Computed values

Cu2ZnHfS4 (I-4), -1% uniaxial strain along [110] | PBEsol | computed band gap: 1.25 eV
CuZr (Cm), -2% biaxial strain in the (010) plane | PBEsol | lattice constant a: 6.271 Å | lattice constant b: 8.318 Å | lattice constant c: 5.277 Å | density: 7.769 g/cm³ | mean distance to the nearest neighbour: 2.624 Å | shortest distance from Zr to its first shell of neighbours: 2.676 Å [experiment: unstrained CuZr (amorphous, metallic glass): density = 7.33 g/cm³]
Ag3Cu3Sn2 (Pm), -1% uniaxial strain along [001] | PBE | lattice constant a: 5.114 Å | lattice constant b: 4.622 Å | lattice constant c: 5.768 Å | density: 9.156 g/cm³ | mean distance to the nearest neighbour: 2.783 Å | shortest distance from Ag to its first shell of neighbours: 2.736 Å
SrSn2As2 (R-3m) | PBEsol | volume: 27.1 Å³ per atom [experiment: volume = 27.27 Å³/atom (diffraction)]
CsCl-type PtMn, at 10 GPa | MACE-MPA-0 (machine-learned potential) | volume: 14.5 Å³ per atom [experiment: PtMn (P4/mmm) at ambient pressure: volume = 14.66 Å³/atom (diffraction)]
In4P3As (Cm) | PBEsol | lowest optical phonon at the zone centre (negative if imaginary): 46.82 cm⁻¹
α-CdIn2Se4 | mBJ | mean electron mass: 0.21 electron masses [experiment: electron mass = 0.15 m_e (α, 300 K, thermoelectric power)]
TaNb4N5 (Amm2), -1.6% biaxial strain in the (001) plane | r2SCAN | longest distance from N to its first shell of neighbours: 2.243 Å | strain normal to the (001) plane: 0.964 %
CdZn4O5 (Cm), +1.6% biaxial strain in the (001) plane | PBEsol | energy relative to the unstrained cell: 2.247 meV/atom | mean in-plane stress, positive in tension: 1.831 GPa
Mg2CdCaSe4 (Cm) | r2SCAN (remark: doubtful) | hole mass (harmonic mean over directions): 1.540 m_e
rock-salt CdS | PBE (remark: doubtful: it includes the strain energy of another functional's geometry) | energy relative to the wurtzite structure: 132.1 meV/atom
InB5N5P (P3m1) | r²SCAN+D3(BJ) | volume: 9.8 Å³ per atom
TiVO4 (Cmmm) | LDA | net moment: 0.16 μB per atom
WVSe4 (P-6m2), -0.75% uniaxial strain along [1-100] | PBE+D3(BJ) | lattice constant a: 3.268 Å | lattice constant c: 12.56 Å | density: 7.832 g/cm³ | mean distance to the nearest neighbour: 2.502 Å | shortest distance from Se to its first shell of neighbours: 2.473 Å | longest distance from Se to its first shell of neighbours: 2.536 Å
NaCuSe (P4/nmm) | RPBE (remark: without LO-TO splitting) | top optical phonon: 175 cm⁻¹
Mn5FeGe2 (Amm2) | SevenNet-0 (machine-learned potential) | volume: 11.9 Å³ per atom
InTe, sheet | PBE (remark: without LO-TO splitting) | top optical phonon: 196 cm⁻¹
Sn2Si4C5Ge (Pm), +2.4% uniaxial strain along [100] | r2SCAN | volume: 13.4 Å³ per atom
BaY2Zr (P-6m2), +0.5% uniaxial strain along [1-100] | PBEsol | volume: 31.9 Å³ per atom
BiCl (C2/m) | PET-OMAD-S+D3(BJ) (machine-learned potential) (remark: doubtful: it relaxed to a cell whose proportions differ from the given one's by over 8%; without LO-TO splitting) | top optical phonon: 237 cm⁻¹
alpha-CsSnI3 (Pm-3m), -1.2% uniaxial strain along [111] | PBEsol (remark: doubtful: the gap is so narrow that the bands may be crossed or inverted) | computed smallest direct gap: 0.111 eV
Al (Fm-3m) | r²SCAN+rVV10 | volume: 15.8 Å³ per atom [experiment: volume = 16.60 Å³/atom (diffraction)]
Cd3Se3O10 (P21), -3% biaxial strain in the (010) plane | PET-MAD-S 1.6 (machine-learned potential) | energy relative to the unstrained cell: 7.812 meV/atom | mean in-plane stress, positive in tension: -3.046 GPa
chalcopyrite ZnGeP2 (I-42d), -3% biaxial strain in the (001) plane | PBE | mean electron mass: 0.35 electron masses
Mo4SSe7 (Pm), -2.4% uniaxial strain along [100] | rVV10 | computed smallest direct gap: 0.980 eV
Y2MnAlO6 (R-3), on the lattice of La2MnAlO6 | PBE | computed band gap: 0.00 eV
Hf4S7Se (R3m) | PET-MAD-S 1.6 (machine-learned potential) | volume: 23.5 Å³ per atom
Ta2VN3 (P-6m2) | LDA (remark: doubtful) | density of states within about 0.2 eV of the Fermi level: 0.085 states/eV per atom
In3Ga2AlAs6 (C2) | PBEsol (remark: without LO-TO splitting) | top optical phonon: 332 cm⁻¹
Heusler FeCo2Ge | PBE | mean Fermi velocity: 2.737 10⁵ m/s | largest spin moment on one atom: 2.792 μB
BaHgF4 (R-3m) | PET-MAD-S 1.6 (machine-learned potential) | elastic constant C44: 24.85 GPa
Ca2AlTaO6 (I4/m) | MACE-MPA-0 (machine-learned potential) | volume: 11.5 Å³ per atom